Computed values

HSE06@PBE run on 4H-SnS2 [P63mc] finished: calculated minimum direct band gap = 2.212 eV; vs experiment: SnS2 (CdI2 type (C6), P-3m1): smallest direct gap 2.88 eV (direct transition, optical absorption)
DFT-LDA run on zinc-blende CuCl [F-43m], (110) surface, 5.8 Å film (remark: doubtful: the cells may differ in a second way, such as a distortion that only some of them made, so their differences needn't come from the stated change) finished: calculated minimum direct band gap = 1.742 eV; vs experiment: bulk CuCl (F-43m): band gap 3.4 eV
HSE06@PBE run on TlSe-type TlInS2 [I4/mcm] finished: calculated minimum direct band gap = 1.422 eV; vs experiment: TlInS2 (monoclinic layered, C2/c): smallest direct gap 2.28 eV (300 K, optical measurements)
HSE06@PBE run on chalcopyrite MgSnAs2, (1 1 0) facet, film 4.3 angstroms in thickness finished: calculated minimum direct band gap = 1.892 eV
HSE06@PBE run on antifluorite Li2S [Fm-3m], (1 1 1) facet, film 6.6 angstroms in thickness finished: calculated minimum direct band gap = 4.348 eV
DFT (PBEsol) run on In2CO [P3m1], (11-20) surface, 7.4 Å film (remark: doubtful: the gap is so narrow that the bands may be crossed or inverted) finished: calculated minimum direct band gap = 0.110 eV
HSE06@PBE run on SnGeO4 [Cmmm], (1 0 0) facet, film 9.7 angstroms in thickness finished: calculated minimum direct band gap = 2.139 eV
HSE06@PBE run on TlI [Cmcm], sheet, 2 layers finished: calculated minimum direct band gap = 2.933 eV; vs experiment: bulk TlI (Cmcm): band gap 2.8 eV
DFT (PBE) run on NaAgCl2 [P4/mmm] finished: calculated minimum direct band gap = 3.414 eV
DFT (PBE) run on monoclinic Sr2ZnWO6, (0 1 0) facet, film 5.7 angstroms in thickness finished: calculated minimum direct band gap = 3.058 eV
DFT-LDA run on BiSeI [Pnma] finished: calculated minimum direct band gap = 1.423 eV; vs experiment: BiSeI (Pnma): smallest direct gap 1.39 eV (film, room-temperature photoluminescence peak)
RPBE run on wurtzite InN [P63mc], (10-10) facet, film 12.4 angstroms in thickness finished: calculated minimum direct band gap = 0.254 eV; vs experiment: bulk InN (P63mc): band gap 0.7 eV (photoluminescence)